Calculated properties

According to PET-OMat-S+D3(BJ) (machine-learned potential), In2 Se1 Te1 (R3m, #160) has a V/N of 32 Å³/atom.
At the GGA-PBE level, Cr2 Fe4 Ge6 Y1 (Cmcm, #63) shows a largest atomic spin magnetic moment of 1.960 μB.
According to GGA-PBE, Ag6 In1 Si1 (P4/mmm, #123) (+1.5% biaxial strain parallel to (001)) has a DOS near EF (about ±0.2 eV) of 0.310 states/eV per atom, an energy difference ΔE with respect to the unstrained lattice of 1.260 meV/atom and a ⟨σ∥⟩ (tension positive) of 0.721 GPa.
At the LDA (VWN) level, W2SSe3 (P-3m1) (P-3m1 order with 20% unlike pairs) shows a calculated energy band gap of 0.6 eV.
At the rev-vdW-DF2 level, Hf1 S1 Se1 (P3m1, #156) shows an elastic stiffness constant C33 of 42.25 GPa and an elastic stiffness constant C44 of 11.88 GPa.
According to GGA-PBEsol, PbNbO3 (Pm-3m) (-3.6% biaxial strain in the (001) plane) has a density ρ of 9.178 g/cm³, a mean NN distance of 2.134 Å, a min. O–1NN distance of 1.947 Å, a maximum first-shell O–neighbour separation r_max of 2.077 Å and an ε⊥ (normal to the (001) plane) of 2.868 %.
At the rev-vdW-DF2 level, Bi3 S2 Sb3 Se4 (P3m1, #156) (at 4.5 gigapascals) shows a DOS near EF (about ±0.4 eV) of 0.177 states/eV per atom.
According to PET-OMAD-S (machine-learned potential), Al1 Ga1 (Cmmm, #65) has a V/N of 17 Å³/atom.
At the GW (G0W0 from LDA) level, WZ InP shows a calculated direct band gap of 1.013 eV. Experimentally, InP (P63mc) has a band gap of 1.42 eV (nanostructure, 300 K, photoluminescence).
At the PET-OMat-S (machine-learned potential) level, ZnTe (F-43m) (+1% biaxial strain in the (110) plane) shows a V/N of 30 Å³/atom. In the lab, unstrained ZnTe (F-43m) shows a volume of 28.08 Å³/atom (diffraction).
At the GGA-PBEsol level, Ga2 In1 N3 (P3m1, #156) (-2.4% uniaxial deformation along [1-100]) shows a me* of 0.07 m_e.
At the GGA-PBE level, Ge1 Ni1 Pt1 Si1 (Pmn21, #31) shows a DOS near EF (about ±0.2 eV) of 0.285 states/eV per atom.